PBEsol+D3(BJ) predicts that Mg3CTe in Pm-3m (+0.8% biaxial strain in the (001) plane) has an energy relative to the unstrained structure of 1.153 meV/atom and a ⟨σ∥⟩ (tension positive) of 1.302 GPa.
SevenNet-0 (machine-learned potential) predicts that TiPtSi in F-43m (-1.6% biaxial strain in the (001) plane) has an energy relative to the unstrained structure of 3.303 meV/atom and a ⟨σ∥⟩ (tension positive) of -1.842 GPa.
DFT-r2SCAN predicts that CuIn2SnO6 in P-6m2 (+1% biaxial strain in the (0001) plane) has a cell volume per atom of 12.7 Å^3/atom.
DFT-PBE predicts that In2B2N3As in Cm (at 10 GPa) has a first-shell As bond distance (max.) of 2.113 angstrom and a dilatation ΔV/V of -7.065 %.
revPBE predicts that BaZrIn6 in P4/mmm (+2% uniaxial strain along [001]) has a cell volume per atom of 28.1 Å^3/atom.
DFT-PBE predicts that a sheet of PbI2 (-1% biaxial strain in its plane) (remark: without LO-TO splitting) has a maximum zone-center phonon frequency (no LO-TO splitting) of 118 cm-1.
DFT-PBE gives a sheet of PbCl2 a ⟨dNN⟩ of 2.937 angstrom, a thickness d from the bottommost to the topmost atom of 2.999 angstrom, an a-axis lattice constant of 4.375 angstrom and a mean bond length between the Cl site and its 3 nearest neighbours of 2.937 angstrom.
r2SCAN+rVV10 gives As2P5Cl3 in Cm a D(E) averaged from about 0.2 eV below to about 0.2 eV above EF of 0.211 states/eV per atom.
MACE-MPA-0 (machine-learned potential) gives a 2D slab of CaCuCl4 (remark: without LO-TO splitting) a maximum zone-center phonon frequency (no LO-TO splitting) of 249 cm-1.
MEAM (force field) predicts that B2 CoAl in Pm-3m (at 6 GPa) (remark: without LO-TO splitting) has a maximum zone-center phonon frequency (no LO-TO splitting) of 312 cm-1.
PW91 gives Cd2SSe in R-3m (remark: doubtful) a D(E) averaged from about 0.2 eV below to about 0.2 eV above EF of 0.102 states/eV per atom.
DFT-PBEsol predicts that WCrB8 in C2/m (+1.6% biaxial strain in the (010) plane) has a cell volume per atom of 8.1 Å^3/atom.
DFT-PBEsol predicts that ScGaAlN3 in I4mm (-2% biaxial strain in the (001) plane) has a cell volume per atom of 9.6 Å^3/atom.
MS2 gives Ag9InSnBi in P3m1 a D(E) averaged from about 0.4 eV below to about 0.4 eV above EF of 0.323 states/eV per atom.
DFT-PBEsol predicts that Ge3Si5 in Pmm2 has a first-shell Ge bond distance (max.) of 2.411 angstrom.
DFT (LDA) predicts that SnHfGe2 in P-4m2 (remark: doubtful: it includes the strain energy of another functional's geometry) has a heat of formation of 0.34 eV atom⁻¹.
rev-vdW-DF2 gives Mg2CuGeO4 in Cm a density of 4.964 g/cm³, a ⟨dNN⟩ of 2.022 angstrom, an a-axis lattice constant of 4.268 angstrom, a b lattice parameter of 4.185 angstrom, a c of 9.540 angstrom and a lattice angle β of the conventional cell of 102.4 deg.
DFT-PBEsol gives PdPt3Ge2Si2 in Pm (+2.4% biaxial strain in the (001) plane) a D(E) averaged from about 0.2 eV below to about 0.2 eV above EF of 0.259 states/eV per atom.
DFT-PBEsol predicts that GaAlO3 in R3m has a calculated smallest direct gap of 2.696 eV. Experiment gives GaAlO3 (alloy, R-3c) a band gap of 6.45 eV (film, XPS energy-loss onset).
DFT-PBEsol gives ZnN2H4Te in P21 a cell volume per atom of 12.8 Å^3/atom. In experiments on ZnN2H4Te (P21), the volume is 13.15 Å³/atom (293 K, diffraction).
WC gives As in Pm-3m a mean Fermi speed of 16.82 10⁵ m/s.
DFT-PBE predicts that MgNi2O4 in Fd-3m has a density of 4.795 g/cm³, a ⟨dNN⟩ of 1.971 angstrom, an a-axis lattice constant of 8.290 angstrom and a mean bond length between the Mg site and its 4 nearest neighbours of 1.987 angstrom.
PET-OMat-S (machine-learned potential) gives CaCd2ZnO4 in Pm (+3.6% shear strain between [010] and [001]) an energy relative to the unstrained structure of 1.311 meV/atom and a shear component of the stress tensor of 0.725 GPa.
DFT-r2SCAN gives TaAg in P4/nmm (on the lattice of ZrAg) a ⟨dNN⟩ of 2.887 angstrom and a mean bond length between the Ta site and its 14 nearest neighbours of 3.142 angstrom.
PET-OMAD-S (machine-learned potential) predicts that W2MoSi6 in C222 (remark: without LO-TO splitting) has a maximum zone-center phonon frequency (no LO-TO splitting) of 411 cm-1.
DFT-PBE predicts that InGaSTe in Pm has a shortest bond length from Ga to its first coordination sphere of 2.386 angstrom and a first-shell Ga bond distance (max.) of 2.693 angstrom.
DFT-PBEsol gives Zr2Ti3N5 in C2/m (+1% uniaxial strain along [001]) a D(E) averaged from about 0.2 eV below to about 0.2 eV above EF of 0.401 states/eV per atom, an energy relative to the unstrained structure of 1.159 meV/atom and a uniaxial stress (tension positive) of 3.618 GPa.
PET-OMAD-S (machine-learned potential) gives TaNbP2 in Imm2 (Imm2 order with 17% unlike pairs) a cell volume per atom of 15.5 Å^3/atom.
PET-OMat-S (machine-learned potential) predicts that Sr2WO4 in I4/mmm has a G_Hill of 41.11 GPa, an E_Hill of 110.4 GPa, a C11 of 156.4 GPa, a C12 of 103.7 GPa, a C13 of 80.07 GPa and a C33 of 214.9 GPa.
MACE-MPA-0 (machine-learned potential) predicts that Pb4SSeTe2 in P3m1 has a lowest ω_opt(Γ) (< 0 if imaginary) of 13.35 cm-1.
r2SCAN+rVV10 predicts that AuCrS2 in P-3m1 has a magnetic moment per atom of 0.75 Bohr magnetons per atom.
PET-MAD-S 1.6 (machine-learned potential) predicts that Ga3N2As in P3m1 has a cell volume per atom of 14.6 Å^3/atom.